## α′-gallium sesquisulfide (Cc, No. 9), under uniaxial strain of -0.5% in the [010] direction
PBEsol results
remark: without LO-TO splitting
highest zone-center phonon frequency: 394 cm⁻¹
measured: unstrained Ga2S3 (Cc): highest zone-centre phonon = 407 cm⁻¹ (powder, Raman scattering)

## Fe3Cu3Sb2As (P-6)
PBEsol+SOC results
remark: not the ground state
net magnetic moment: 0.9 μB per atom